Calculated properties

Task: estimate the optB88-vdW result for a neutral Mg vacancy (V_Mg) (site 2 of 2) in rhombohedral ScMg₂SbO₆ (space group No. 146) (40-atom cell).
Answer: cell spin magnetic moment 2 Bohr magnetons and largest local magnetic moment (spin contribution) 0.238 Bohr magnetons

Task: estimate the DFT (LDA) result for a P dopant on a Sb site (P_Sb) (site 2 of 3) in δ-Sb₂Te (1 in 24).
Answer: density of states N(E) averaged over approximately EF ± 0.4 eV 0.166 states/eV per atom

Q: What does PET-OMAD-S (machine-learned potential) give for cubic In (indium) (space group No. 229)?
A: The volume per atom is 25.8 Å³ per atom.
Experimentally, In (I4/mmm) has a volume of 26.02 Å³/atom (diffraction).

Q: What does r²SCAN+SOC give for a Mg dopant on a Zn site (Mg_Zn) in monoclinic ZnMoO₄ (zinc molybdate) (space group No. 13) (1 in 8)?
A: The substitution energy E_sub is -3.03 eV.

Q: What does GAM give for a sheet of HfZrTi2Se8?
A: The CBM depth below vacuum is 5.17 eV.

Q: What does DFT (LDA) give for the (100) tetragonal Pd₂CeSi₂ surface (space group No. 139) (8.3 Å film)?
A: The density of states N(E) averaged over approximately EF ± 0.2 eV is 2.216 states/eV per atom, the degree of spin polarisation around EF is 52.92 % and the largest local magnetic moment (spin contribution) is 0.819 Bohr magnetons.

Task: estimate the r²SCAN+rVV10 result for the (11-20) hexagonal CuKSe surface (space group No. 194) (8.2 Å film).
Answer: computed VBM–CBM gap 1.73 eV

Q: What does DFT (r2SCAN) give for Pb substituting for Na in Fr2NaAlCl6 (space group Fm-3m) (1 in 4)?
A: The lattice constant a is 10.52 Å, the ⟨d⟩ from the doped site to its 6 NNs is 2.944 Å and the change in average atomic volume is 3.461 %.

Task: estimate the DFT (r2SCAN) result for neutral antisite Co on the Ni sublattice (Co_Ni) (next to 4 Co, 4 Ni and 4 Pt) in tetragonal Ni₂Pt₂Co (space group No. 107) (25-atom cell, from the pure elements).
Answer: formation energy E_f -0.21 eV

Q: What does r²SCAN+SOC give for a Nb dopant on a Hf site (Nb_Hf) (14-fold site) in tetragonal AuFe₂Hf₅ (space group No. 140) (1 in 20) (remark: doubtful: it includes the strain energy of another functional's geometry)?
A: The substitution energy E_sub is 0.60 eV.

Q: What does optB88-vdW give for a Hf dopant on a Sc site (Hf_Sc) in tetragonal NbScAs (space group No. 129) (1 in 8) (remark: doubtful: it includes the strain energy of another functional's geometry)?
A: The substitution energy E_sub is 0.49 eV.

Q: What does MACE-MPA-0 (machine-learned potential) give for cubic Sm₃LaN₄ (space group No. 221)?
A: The enthalpy of formation is -1.48 eV/atom.

Task: estimate the vdW-DF2 result for a Re dopant on a Cu site (Re_Cu) in tetragonal Cu₂BaO₂ (space group No. 141) (1 in 12).
Answer: computed largest Eg near the Fermi energy 0.570 eV and computed E_LUMO − E_HOMO 0.570 eV

Task: estimate the BEEF-vdW result for an Ag dopant on a Pd site (Ag_Pd) (site 4 of 4) in tetragonal Pd₉Mn₂Zr (space group No. 123) (1 in 18) (remark: doubtful: it includes the strain energy of another functional's geometry).
Answer: substitution energy E_sub 0.49 eV

Q: What does r²SCAN+D3(BJ)+SOC give for a neutral B interstitial in Mg2AuIn (space group P4/mmm) (32-atom cell, from the pure elements) (remark: doubtful: it includes the strain energy of another functional's geometry)?
A: The formation energy E_f is 2.11 eV.

Task: estimate the DFT (r2SCAN) result for a Zn dopant on an Al site (Zn_Al) in tetragonal AlMoV₄ (space group No. 123) (1 in 4).
Answer: substitution energy E_sub 0.60 eV

Q: What does HISS give for the (110) tetragonal InZn₂Mg₃ surface (space group No. 123) (6.9 Å film) (remark: doubtful)?
A: The density of states N(E) averaged over approximately EF ± 0.2 eV is 0.278 states/eV per atom.

Q: What does DFT (PBEsol) give for Zr4Ru (space group I4/m) (remark: without LO-TO splitting)?
A: The highest Γ-point phonon frequency is 212 1/cm.

Task: estimate the vdW-DF-cx result for tetragonal In₂Ir₂La (space group No. 139).
Answer: density of states N(E) averaged over approximately EF ± 0.2 eV 0.761 states/eV per atom

Q: What does N12 give for a Ta dopant on an Y site (Ta_Y) (next to 3 As, 2 Bi and 1 Se) in monoclinic BiY₄As₂Se (space group No. 10) (1 in 16) (remark: doubtful: it includes the strain energy of another functional's geometry)?
A: The substitution energy E_sub is 3.02 eV.

Task: estimate the EAM (force field) result for monoclinic Ag₅Pd₅Mg₂ (space group No. 12) (remark: doubtful: it relaxed to a cell whose proportions differ from the given one's by over 8%).
Answer: K0 101 GPa

Task: estimate the SCAN result for a Nb dopant on a Ta site (Nb_Ta) in tetragonal TaTiGe (space group No. 139) (1 in 10).
Answer: density of states N(E) averaged over approximately EF ± 0.4 eV 0.578 states/eV per atom

Q: What does r²SCAN+D3(BJ) give for Ga substituting for Sn (site 3 of 4) in TaSn4S7Se3 (space group P3m1) (1 in 12)?
A: The lattice constant a is 3.625 Å, the c is 30.18 Å, the ⟨d⟩ from the doped site to its 6 NNs is 2.538 Å and the change in average atomic volume is -1.163 %.

Q: What does hybrid DFT (HSE06) give for the (0001) trigonal Ga₂Mn₂Si surface (space group No. 164) (14.9 Å film)?
A: The density of states N(E) averaged over approximately EF ± 0.2 eV is 0.435 states/eV per atom, the degree of spin polarisation around EF is -41.91 % and the largest local magnetic moment (spin contribution) is 3.857 Bohr magnetons.

Q: What does DFT (PBEsol) give for the (0001) rhombohedral Co₃Hf₂Sc₂ surface (space group No. 166) (14.0 Å film)?
A: The computed VBM–CBM gap is 0.00 eV.

Task: estimate the DFT (r2SCAN) result for the (11-20) rhombohedral CuCoLa₂O₆ surface (space group No. 148) (10.9 Å film) (remark: doubtful).
Answer: computed VBM–CBM gap 0.26 eV

Q: What does DFT (PBEsol) give for a Zn dopant on an Al site (Zn_Al) in tetragonal AlRuMo (space group No. 107) (1 in 9)?
A: The density of states N(E) averaged over approximately EF ± 0.4 eV is 0.526 states/eV per atom.

Task: estimate the SevenNet-0 (machine-learned potential) result for tetragonal CoWZrSi₂ (space group No. 119).
Answer: volume per atom 15.1 Å³ per atom

Q: What does r²SCAN-L give for a Zn dopant on a Ru site (Zn_Ru) in orthorhombic RuB₂ (ruthenium diboride) (space group No. 59) (1 in 8)?
A: The substitution energy E_sub is 3.02 eV.

Q: What does DFT (r2SCAN) give for a Pt dopant on a Sb site (Pt_Sb) (site 1 of 2) in hexagonal GST-147 (1 in 16)?
A: The computed E_LUMO − E_HOMO is 0.000 eV.

Q: What does SevenNet-0 (machine-learned potential) give for trigonal NiPt₂Te₆ (space group No. 162)?
A: The volume per atom is 25.9 Å³ per atom.

Task: estimate the hybrid DFT (HSE06) result for a Sn dopant on a Ge site (Sn_Ge) in tetragonal Au₆MgGe (space group No. 123) (1 in 4).
Answer: density of states N(E) averaged over approximately EF ± 0.4 eV 0.289 states/eV per atom